Calculated properties

strontium pyroniobate (Cmc2₁); DFT-HSE06; unit-cell parameter a 3.941 Å; lattice parameter b 27.03 Å; lattice parameter c 5.727 Å; density ρ 5.150 g/cc; average nearest-neighbor distance 2.003 Å [expt.: a = 3.933, b = 26.726, c = 5.683 Å (diffraction, on the paper's own axes), density = 5.206 g/cm³ (from XRD lattice parameters)]
InPbTe (R3̄m); r²SCAN+rVV10; density ρ 6.624 g/cc; average nearest-neighbor distance 2.878 Å; unit-cell parameter a 4.516 Å; lattice parameter c 38.29 Å; mean distance d_avg of the 4 nearest atoms from the Pb site 2.886 Å